First-principles data

trigonal Li$_{2}$BaCaAs$_{2}$ (P-3m1, No. 164) by RS-DDH -> theoretical band gap 1.31 eV
CaVO2 (R-3m) by PBEsol+DMFT (remark: not the ground state) -> theoretical band gap 3.29 eV
K4OBr2 (I4/mmm) by DD-RSH-CAM -> theoretical band gap 4.22 eV
Ca4SnPbTe6 (C2/m) by DFT (LDA) -> theoretical band gap 1.31 eV
orthorhombic Be$_{2}$TeO (Cmmm, No. 65) by GW (G0W0 from r2SCAN) -> theoretical band gap 1.32 eV
La3Al (Pm-3m) by DFT (LDA) -> theoretical band gap 0.00 eV; vs experiment: band gap 0 eV (a metal, no gap)
monoclinic Ra$_{3}$Sr$_{2}$CaSe$_{3}$Te$_{3}$ (Cm, No. 8) by AM05 -> theoretical band gap 1.73 eV
monoclinic HfZrPtSe$_{3}$STe$_{2}$ (Cm, No. 8) by HSE03 -> theoretical band gap 0.57 eV
tetragonal Tl$_{4}$H$_{3}$F (I4/mmm, No. 139) by MN12-L -> theoretical band gap 0.00 eV
orthorhombic PbZnO$_{2}$ (Pnma, No. 62), at 8 GPa by DD-r2SCANH -> theoretical band gap 3.04 eV
rhombohedral ordered In$_{0.5}$Ga$_{0.5}$N (R-3m, No. 166) by r2SCANh -> theoretical band gap 1.70 eV; vs experiment: In0.5Ga0.5N (alloy, wurtzite, P63mc): band gap 1.75 eV (film, 295 K, optical absorption)
monoclinic AgGaS$_{2}$ (Cc, No. 9), on the lattice of AuGaS2 by hybrid DFT (HSE06) -> theoretical band gap 2.28 eV; vs experiment: unstrained AgGaS2 (chalcopyrite, I-42d): band gap 2.7 eV (298 K)
orthorhombic TiTa$_{2}$C$_{3}$ (Immm, No. 71), on the lattice of HfTa2C3 by PBEsol+DMFT -> theoretical band gap 0.00 eV
trigonal Sn$_{3}$SeS$_{5}$ (P3m1, No. 156), +1.5% biaxial strain in the (0001) plane by rVV10 -> theoretical band gap 0.59 eV
tetragonal AgSc$_{2}$AsSe$_{2}$ (I-4m2, No. 119), +2% uniaxial strain along [100] by hybrid DFT (HSE06) -> theoretical band gap 1.92 eV
MgPtO3 (Cmcm) by DFT (LDA) -> theoretical band gap 1.56 eV